According to PET-OMAD-S (machine-learned potential), AsS2SeTl3 (Cm, No. 8) has a volume per atom of 26.5 Å³/atom.
At the GGA-PBEsol level, AgBaCuO2 (C2/c, No. 15) shows a volume per atom of 17.1 Å³/atom.
At the SevenNet-l3i5 (machine-learned potential) level, Bi4SbY5 (Immm, No. 71) shows a volume per atom of 31.5 Å³/atom.
According to HSEsol, BaCaO6RuSr (F-43m, No. 216) (remark: not the ground state) has a volume per atom of 13.7 Å³/atom.
As measured, Cu2MgS4Si (Pmn21) has a volume of 18.83 Å³/atom (293 K, diffraction). At the GGA-PBEsol level, Cu2MgS4Si (Pmn21, No. 31) shows a volume per atom of 18.3 Å³/atom.
According to HSE, AgBr3Mn (C2/m, No. 12) has a volume per atom of 28.6 Å³/atom.
According to r²SCAN+D3(BJ), BrHOZr (R3m, No. 160) has a volume per atom of 14.6 Å³/atom.
According to vdW-DF-C09, GeScSe3 (Cmc21, No. 36) has a volume per atom of 24.0 Å³/atom.